Simulation summary

HfTiIr4Ga2 (No. 65)
functional: PET-OMat-S (machine-learned potential)
isotropic aggregate V_S: 2.366 km s⁻¹
θ_D^el: 318.3 K

In2CrTeO8 (010) (No. 65), 10.3-Å-thick slab
functional: MS0
CBM depth below vacuum: 6.59 eV

Pt2Si (diplatinum silicide) (No. 157), Al at the Pt position (Al_Pt) (11-fold site), site fraction 1/18
functional: SCAN+rVV10
mean density of states in a window of roughly ±0.4 eV centred on E_F: 0.191 states/eV per atom

TaNi4Al5 (110) (No. 123), 8.0-Å-thick slab
functional: r2SCAN meta-GGA
mean nearest-neighbour distance: 2.459 Å
slab thickness between the outermost nuclei: 6.205 Å
shortest nearest-neighbor distance: 2.379 Å

L12 Ag3In
functional: r2SCAN meta-GGA
a-axis lattice constant: 4.191 Å
mass per unit volume: 9.891 g/cm³
mean nearest-neighbour distance: 2.963 Å
shortest nearest-neighbor distance: 2.963 Å
experiment: a = 4.144 Å (diffraction)

Ti2CrIr (No. 225)
functional: DFT-LDA
mean density of states in a window of roughly ±0.2 eV centred on E_F: 0.873 states/eV per atom
mean Fermi speed: 3.226 10⁵ m/s
spin polarization near the Fermi level: -41.91 %
largest local magnetic moment (spin contribution): 0.821 μB

Pd2In3 (P4/mbm), (100) surface, 3.6 Å film
functional: HSE06 hybrid DFT
calculated E_g: 0.00 eV

W3Ge (No. 223), neutral vacant Ge site (Va_Ge), calculated in a cell of 32 atoms
functional: HSE06 hybrid DFT
mean density of states in a window of roughly ±0.4 eV centred on E_F: 0.361 states/eV per atom

V3P (No. 82), neutral H in an interstitial position (H_i), calculated in a cell of 32 atoms
functional: vdW-DF2
mean density of states in a window of roughly ±0.4 eV centred on E_F: 0.869 states/eV per atom

ordered InAs0.2Sb0.8 (No. 82), Sn at the Sb position (Sn_Sb), site fraction 1/12
functional: r2SCAN meta-GGA
remark: doubtful
substitutional energy: 0.92 eV

ordered Ta2W2.5Mo0.5 (No. 123), Hf at the Ta position (Hf_Ta) (site 1 of 2), site fraction 1/16
functional: r2SCAN+SOC
remark: doubtful: it includes the strain energy of another functional's geometry
substitutional energy: 0.81 eV

Hf6MnVN2 (No. 38)
functional: BEEF-vdW
mean density of states in a window of roughly ±0.4 eV centred on E_F: 0.856 states/eV per atom
spin polarization near the Fermi level: -11.85 %
largest local magnetic moment (spin contribution): 2.902 μB

ordered Ta0.5Nb1.5C (100) (No. 31), 6.1-Å-thick slab
functional: HSE06 hybrid DFT
remark: doubtful: it includes the strain energy of another functional's geometry
γ_surf: 3.54 J/m^2

CrRhPtPd (No. 6), neutral vacant Pd site (Va_Pd), calculated in a cell of 32 atoms
functional: r2SCAN meta-GGA
mean density of states in a window of roughly ±0.4 eV centred on E_F: 0.832 states/eV per atom
M_tot per cell: 0.026 μB
largest local magnetic moment (spin contribution): 2.848 μB

Mg2SiO4 (dimagnesium silicate) (No. 227), Hf at the Mg position (Hf_Mg), site fraction 1/8
functional: r2SCAN meta-GGA
substitutional energy: 3.34 eV

MoNi5 (No. 189)
functional: PET-OMat-S (machine-learned potential)
elastic stiffness constant C44: 63.06 GPa
ν_H: 0.334
polycrystalline P-wave velocity: 5.861 km s⁻¹
isotropic aggregate V_S: 2.924 km s⁻¹
θ_D^el: 433.1 K

TiSiO4 (titanium orthosilicate) (No. 113), (001) facet, 11.4-Å-thick slab
functional: DFT-LDA
VBM depth below vacuum: 5.53 eV

ordered ZnS0.25Se0.75 (11-20) (No. 156), 5.9-Å-thick slab
functional: HISS
CBM depth below vacuum: 3.12 eV

LiBa3Nb2O9 (No. 164)
functional: r2SCAN meta-GGA
a-axis lattice constant: 5.817 Å
c: 7.183 Å

LaY2BiTe2 (No. 12)
functional: HISS
calculated E_g: 0.00 eV

Y2Sc5N7 (No. 12)
functional: HSE06 hybrid DFT
average volume per atom: 12.3 A^3/atom

EuTa2O6 (No. 123), neutral Li in an interstitial position (Li_i), calculated in a cell of 36 atoms
functional: GGA-PBEsol
mean density of states in a window of roughly ±0.4 eV centred on E_F: 0.918 states/eV per atom
spin polarization near the Fermi level: 84.51 %
M_tot per cell: 27.44 μB
largest local magnetic moment (spin contribution): 6.687 μB

Ag5Al2 (No. 166)
functional: EAM (force field)
elastic stiffness constant C44: 25.85 GPa
ν_H: 0.363
polycrystalline P-wave velocity: 4.137 km s⁻¹
isotropic aggregate V_S: 1.917 km s⁻¹
θ_D^el: 250.8 K

TaTiCo6 (No. 25)
functional: GGA-PBEsol
average volume per atom: 11.5 A^3/atom